Si2CGe in P3m1, neutral Ge vacancy (site 3 of 3), 36-atom cell, from the pure elements
functional: PET-OMat-S (machine-learned potential)
energy of formation: -1.15 eV

BiSbSnTe4, 2D sheet
functional: DFT (PBE)
remark: doubtful
ionisation energy: 4.49 eV

Co3FeMnNi3 in R-3m, neutral Fe-on-Co antisite defect (FeCo), 32-atom simulation cell, with respect to the elemental phases
functional: SevenNet-0 (machine-learned potential)
energy of formation: -0.05 eV

In2SeS in Cm, sheet, 2 layers
functional: PET-MAD-S 1.6+D3(BJ) (machine-learned potential)
energy of cleavage: 0.48 J m⁻²

calcite-type ScBO3 in R-3c
functional: DFT (PBEsol)
calculated maximum bandgap in the neighbourhood of the Fermi energy: 4.231 eV
calculated highest occupied to lowest unoccupied eigenvalue gap: 4.231 eV

NaCl-type LaTe (001) surface, film 6.4 angstroms in thickness
functional: DFT (PBEsol)
specific surface energy: 0.42 J m⁻²

BeNi in R-3m
functional: DFT (PBEsol)
electronic DOS in a window of about ±0.4 eV centered on the Fermi energy: 0.384 states/eV per atom

InN2Sc (11-20) surface in R-3m, film 9.8 angstroms in thickness
functional: DFT (PBE)
remark: doubtful: it includes the strain energy of another functional's geometry
specific surface energy: 1.90 J m⁻²

HfNbO8TaTi in P-1
functional: AM05
remark: doubtful
V/N: 11.6 A^3/atom

Td-Te2W
functional: PBE+rVV10L
remark: doubtful: it includes the strain energy of another functional's geometry
formation energy from the elements: -0.07 eV per atom
lab value: formation enthalpy = -38 kJ/mol (single crystal, 298.15 K, fluorine combustion calorimetry)

1T-SnSe2 in P-3m1, sheet, 3 layers
functional: PBE+D3(BJ)
E_vac − E_CBM: 5.26 eV
lab value: SnSe2 (P-3m1): electron affinity = 5.18 eV (n-type)

IrPd (110) surface in P4/mmm, film 5.8 angstroms in thickness
functional: DFT (PBE)
average nearest-neighbor distance: 2.685 Å
height difference between the highest and lowest nuclei in the film: 3.929 Å
smallest interatomic separation: 2.643 Å

V2CN in P4/mmm, (110) surface, 10.3 Å film
functional: DFT (PBEsol)
electronic DOS in a window of about ±0.2 eV centered on the Fermi energy: 0.704 states/eV per atom

zincblende AlSb (110) surface, film 17.6 angstroms in thickness
functional: HSE06 hybrid DFT
E_vac − E_CBM: 3.96 eV
lab value: electron affinity = 3.6 eV (single crystal, (110) face, 300 K)

Mo3S8W in Pmm2
functional: DFT (PBE)
calculated maximum bandgap in the neighbourhood of the Fermi energy: 0.762 eV
calculated highest occupied to lowest unoccupied eigenvalue gap: 0.762 eV

MgO2Zn in R-3m
functional: DFT (PBE)
calculated minimum direct band gap: 2.806 eV
lab value: MgO2Zn (alloy, P63mc): band gap = 4.5 eV (film)